orthorhombic Ge1 Nb2 Pd2 Si1 [Pmn2_1, no. 31] by r²SCAN → density 8.935 g/cm³, average nearest-neighbor distance 2.522 Å, a-axis length 3.777 Å, lattice parameter b 6.518 Å, unit-cell parameter c 7.540 Å, average distance between Si and its 9 nearest neighbours 2.601 Å
SrCo2Ga2 [I4/mmm] by SevenNet-0 (machine-learned potential) → lowest zone-centre optic mode frequency (negative when imaginary) 66.27 cm-1
cubic As1 Fr1 K2(110) surface [Fm-3m, no. 225], 11.7 Å thin film by r²SCAN → IP 2.21 eV
tetragonal Mg2 N4 Si1 Sn1 [I-42m, no. 121], Ge_Si, 1 out of 5 by LDA (remark: doubtful: it includes the strain energy of another functional's geometry) → substitution energy 2.37 eV
tetragonal Ga5 Ni1 Sc1 [P4/mmm, no. 123], neutral Ga_Ni, 28-atom supercell by EV93 → N(E) within ~0.4 eV of E_F 0.359 states/eV per atom
orthorhombic Li2 Tl1 [Cmcm, no. 63] by HSE06 → N(E) within ~0.4 eV of E_F 0.259 states/eV per atom
monoclinic Ag1 O8 Pd4(110) surface [C2/m, no. 12], 5.2 Å thin film by PBEsol → N(E) within ~0.2 eV of E_F 0.609 states/eV per atom
monoclinic magnesium sesquicarbide(100) surface [C2/m, no. 12], 14.0 Å thin film by HSE06 → IP 4.38 eV
B19 WIr(110) surface, 8.2 Å thin film by r²SCAN → work function Φ 4.54 eV
tetragonal Ag8 Al1(100) surface [I4/mmm, no. 139], 4.3 Å thin film by AM05 (remark: doubtful: it includes the strain energy of another functional's geometry) → γ_surf 1.29 J/m^2
rhombohedral Co1 Ni2 Pt2(11-20) surface [R3m, no. 160], 7.9 Å thin film by PBEsol → computed electronic band gap 0.00 eV
cubic Au1 In1 Zr1 [F-43m, no. 216] by r²SCAN → a-axis length 6.468 Å, density 9.895 g/cm³, average nearest-neighbor distance 2.801 Å, shortest interatomic distance 2.801 Å
La3SnO [R-3m] by TM → N(E) within ~0.4 eV of E_F 0.915 states/eV per atom
1T-tantalum disulfide, 2D sheet, layer number N = 1 by r2SCAN+D3(BJ) → work function Φ 5.09 eV; vs observed: TaS2 (P-3m1): work function = 5.2 eV
monoclinic Ag5 La3 Zn6 [C2/m, no. 12], neutral V_La (18-fold site), 28-site supercell, all Δμ = 0 relative to the elemental phases by LDA (remark: doubtful: it includes the strain energy of another functional's geometry) → ΔE_f 2.99 eV
tetragonal Ca1 Ir4 Si2(001) surface [P4_2/mnm, no. 136], 3.8 Å thin film by HSE06 (remark: doubtful: it includes the strain energy of another functional's geometry) → γ_surf 2.17 J/m^2
monoclinic Ga1 In7 S2 Se6 [Pm, no. 6], neutral V_In (site 4 of 7), 32-site supercell, all Δμ = 0 relative to the elemental phases by LDA (remark: doubtful: it includes the strain energy of another functional's geometry) → ΔE_f 2.52 eV
Mn2Pt5Zn, (100) film, about 8 Å thick ({110} on the underlying cubic axes) by BEEF-vdW → net spin moment 1.11 μB/atom
monoclinic Fe1 Ir8 Ru2 [Cm, no. 8] by PBEsol (remark: not the ground state) → N(E) within ~0.4 eV of E_F 0.970 states/eV per atom, near-E_F spin polarization 0.52 %, max. atomic spin moment m_s 2.232 Bohr magnetons, ΔH_mix relative to Fe3Ir8 (C2/m) and Ru3Ir8 (C2/m) 5.193 meV atom⁻¹
rhombohedral Ag1 Pt1(10-11) surface [R-3m, no. 166], 9.6 Å thin film by r2SCAN+rVV10 (remark: doubtful: it includes the strain energy of another functional's geometry) → γ_surf 1.70 J/m^2
tetragonal Co2 Pt1 Rh1 [I-4m2, no. 119] by PBEsol → incompressibility 231 GPa
PtNi5Sn2 [I4/mmm] by r2SCAN+SOC → N(E) within ~0.4 eV of E_F 0.684 states/eV per atom
Ag2ZnSnS4 [I-42m] by r²SCAN → VRH shear modulus G 16.09 GPa, E_Hill 44.44 GPa, elastic constant C11 72.28 GPa, elastic constant C12 55.56 GPa, elastic constant C13 54.56 GPa, elastic constant C33 87.77 GPa
rock salt manganese mononitride by LDA (remark: not the ground state) → N(E) within ~0.4 eV of E_F 0.717 states/eV per atom, near-E_F spin polarization -7.03 %, max. atomic spin moment m_s 2.772 Bohr magnetons; vs observed: MnN (theta-MnN, tetragonally distorted NaCl type, I4/mmm): ordered moment = 3.3 μB (for Mn, 300 K, neutron powder diffraction)